Simulation summary

DFT-PBEsol gives Rb8SnGeS8 (space group F-43m) a cell length a of 13.24 Å, a mass per unit volume of 3.235 g cm⁻³, a mean nearest-neighbour distance of 2.753 Å, a shortest Sn–neighbor distance in the first coordination shell of 2.405 Å and a d_max from Sn to its first coordination shell of 2.405 Å.

DFT-PBE gives Cs2CuAlI6 (space group P4/mmm) a cell length a of 5.732 Å, a cell parameter along the c axis of 11.92 Å, a mass per unit volume of 4.737 g cm⁻³ and a mean nearest-neighbour distance of 3.056 Å.

DFT-PBEsol predicts that Rh2O3(II)-type In2O3 has a cell length a of 7.977 Å, a length of lattice vector b of 5.528 Å, a cell parameter along the c axis of 5.615 Å, a mass per unit volume of 7.448 g cm⁻³, a mean nearest-neighbour distance of 2.146 Å and a shortest In–neighbor distance in the first coordination shell of 2.140 Å. Measurements on it find a = 7.929, b = 5.482, c = 5.59 Å (powder, on the paper's own axes). Measurements on In2O3 (D5_3, Ia-3) find a density of 7.179 g/cm³.

DFT-PBE predicts that HfZrO4 (space group P-4m2) (-0.5% biaxial strain in the (001) plane) has a cell length a of 3.587 Å, a cell parameter along the c axis of 5.266 Å, a mass per unit volume of 8.177 g cm⁻³, a mean nearest-neighbour distance of 2.067 Å, a shortest O–neighbor distance in the first coordination shell of 2.061 Å and a d_max from O to its first coordination shell of 2.072 Å.

DFT-PBE predicts that In4NPAs2 (space group Pm) (Pm configuration, 62% heteroatomic pairs) has a cell length a of 6.751 Å, a length of lattice vector b of 4.114 Å, a cell parameter along the c axis of 7.173 Å, a mass per unit volume of 5.452 g cm⁻³ and a mean nearest-neighbour distance of 2.416 Å.

rev-vdW-DF2 gives CdSnO2 (space group Pm) a cell length a of 3.814 Å, a length of lattice vector b of 3.659 Å, a cell parameter along the c axis of 5.297 Å, a mass per unit volume of 6.079 g cm⁻³, a mean nearest-neighbour distance of 2.141 Å and a conventional unit cell angle β of 103.5 degrees.

r2SCAN+D3(BJ) predicts that Sn4S7Se (space group P3m1) has a cell length a of 3.680 Å, a cell parameter along the c axis of 23.92 Å, a mass per unit volume of 4.607 g cm⁻³ and a mean nearest-neighbour distance of 2.583 Å.

r2SCAN+D3(BJ) gives TaNb2VO10 (space group Pm) (ε_[100] = -1.5%, uniaxial) a cell length a of 6.468 Å, a length of lattice vector b of 3.763 Å, a cell parameter along the c axis of 6.808 Å, a mass per unit volume of 5.789 g cm⁻³, a mean nearest-neighbour distance of 1.816 Å and a shortest Ta–neighbor distance in the first coordination shell of 1.807 Å.

DFT-PBE predicts that InAlO3 (space group P63/mmc) (at 6 GPa) has a cell length a of 3.252 Å, a cell parameter along the c axis of 11.91 Å, a mass per unit volume of 5.778 g cm⁻³ and a mean nearest-neighbour distance of 1.938 Å.

DFT-r2SCAN gives Li3Ag3Sn2 (space group R3m) a cell length a of 4.649 Å, a cell parameter along the c axis of 22.79 Å, a mass per unit volume of 6.795 g cm⁻³, a mean nearest-neighbour distance of 2.823 Å, a shortest Sn–neighbor distance in the first coordination shell of 2.798 Å and a d_max from Sn to its first coordination shell of 3.294 Å.

PBE+D3(BJ) gives Mo3ReS7Se (space group P3m1) ((0001) plane strained biaxially by +1%) a cell length a of 3.200 Å, a cell parameter along the c axis of 23.98 Å, a mass per unit volume of 6.068 g cm⁻³, a mean nearest-neighbour distance of 2.413 Å, a shortest Re–neighbor distance in the first coordination shell of 2.389 Å and a d_max from Re to its first coordination shell of 2.389 Å.

DFT-PBEsol gives Cu6ZnGe (space group P-6m2) a cell length a of 5.148 Å, a cell parameter along the c axis of 4.182 Å, a mass per unit volume of 8.986 g cm⁻³, a mean nearest-neighbour distance of 2.557 Å, a shortest Ge–neighbor distance in the first coordination shell of 2.574 Å and a d_max from Ge to its first coordination shell of 2.575 Å.

DFT-PBE gives CoRh2CuAl8 (space group Cmmm) ((100) plane strained biaxially by -2%) a cell length a of 5.517 Å, a length of lattice vector b of 8.331 Å, a cell parameter along the c axis of 8.307 Å, a mass per unit volume of 4.734 g cm⁻³, a mean nearest-neighbour distance of 2.473 Å and a shortest Al–neighbor distance in the first coordination shell of 2.442 Å.

DFT-PBE gives Sm2CoGa8 (space group P4/mmm) a cell length a of 4.287 Å and a cell parameter along the c axis of 11.28 Å. Experimentally, Sm2CoGa8 (P4/mmm) has a = 4.264, c = 11.14 Å (Ho2CoGa8 type).

DFT (LDA) predicts that GeSi7 (space group R3m) (+1% biaxial strain in the (0001) plane) has a cell length a of 3.884 Å, a cell parameter along the c axis of 37.47 Å, a mass per unit volume of 2.740 g cm⁻³, a mean nearest-neighbour distance of 2.351 Å, a shortest Ge–neighbor distance in the first coordination shell of 2.381 Å and a d_max from Ge to its first coordination shell of 2.388 Å.

DFT-PBE predicts that MnFe3Ni4 (space group I4/mmm) (ε_[001] = +1.5%, uniaxial) has a cell length a of 5.039 Å, a cell parameter along the c axis of 7.216 Å, a mass per unit volume of 8.288 g cm⁻³, a mean nearest-neighbour distance of 2.520 Å, a shortest Mn–neighbor distance in the first coordination shell of 2.520 Å and a d_max from Mn to its first coordination shell of 2.535 Å.

DFT-PBE predicts that Sc2O2Se (space group I4/mmm) has a cell length a of 3.627 Å, a cell parameter along the c axis of 11.39 Å, a mass per unit volume of 4.450 g cm⁻³ and a mean nearest-neighbour distance of 2.294 Å.

PBE+U predicts that Cr2SnO6 (space group Aea2) has a cell length a of 4.859 Å, a length of lattice vector b of 14.64 Å and a cell parameter along the c axis of 5.106 Å.

DFT-PBEsol predicts that NbAs (space group I41md) ((001) plane strained biaxially by -1.2%) has a cell length a of 3.400 Å, a cell parameter along the c axis of 11.74 Å, a mass per unit volume of 8.214 g cm⁻³, a mean nearest-neighbour distance of 2.593 Å, a shortest Nb–neighbor distance in the first coordination shell of 2.593 Å and a d_max from Nb to its first coordination shell of 2.597 Å. Measurements on unstrained NbAs (NbAs type, I41md) find a = 3.452, c = 11.68 Å. Measurements on unstrained NbAs (tetragonal, I41md) find a density of 7.93 g/cm³.

DFT-PBE predicts that YNbO4 (space group P2/c) ((010) plane strained biaxially by -1.5%) has a cell length a of 5.058 Å, a length of lattice vector b of 5.574 Å, a cell parameter along the c axis of 5.262 Å, a mass per unit volume of 5.532 g cm⁻³, a mean nearest-neighbour distance of 1.968 Å and a shortest O–neighbor distance in the first coordination shell of 1.863 Å. When unstrained YNbO4 (C2/c) is measured, the density is 5.52 g/cm³.

DFT (LDA) gives Sc3In2N5 (space group Immm) (at 20 GPa) a cell length a of 3.109 Å, a length of lattice vector b of 4.396 Å, a cell parameter along the c axis of 15.43 Å, a mass per unit volume of 6.844 g cm⁻³, a mean nearest-neighbour distance of 2.162 Å and a shortest N–neighbor distance in the first coordination shell of 2.120 Å.

DFT-r2SCAN predicts that Si7Ge3Sn4 (space group R3m) (at 4.5 GPa) has a cell length a of 4.004 Å, a cell parameter along the c axis of 69.91 Å, a mass per unit volume of 4.563 g cm⁻³, a mean nearest-neighbour distance of 2.429 Å, a shortest Si–neighbor distance in the first coordination shell of 2.327 Å and a d_max from Si to its first coordination shell of 2.538 Å.

DFT-r2SCAN predicts that AuCu5Sn6 (space group P-3m1) (at 2 GPa) has a cell length a of 4.149 Å, a cell parameter along the c axis of 15.23 Å, a mass per unit volume of 8.973 g cm⁻³, a mean nearest-neighbour distance of 2.598 Å, a shortest Sn–neighbor distance in the first coordination shell of 2.681 Å and a d_max from Sn to its first coordination shell of 2.808 Å.

DFT-PBEsol gives CuZr (space group Cm) a cell length a of 6.427 Å, a length of lattice vector b of 8.159 Å, a cell parameter along the c axis of 5.318 Å, a mass per unit volume of 7.618 g cm⁻³, a mean nearest-neighbour distance of 2.611 Å and a conventional unit cell angle β of 104.6 degrees. As measured, CuZr (amorphous) has a density of 7.3 g/cm³ (metallic glass).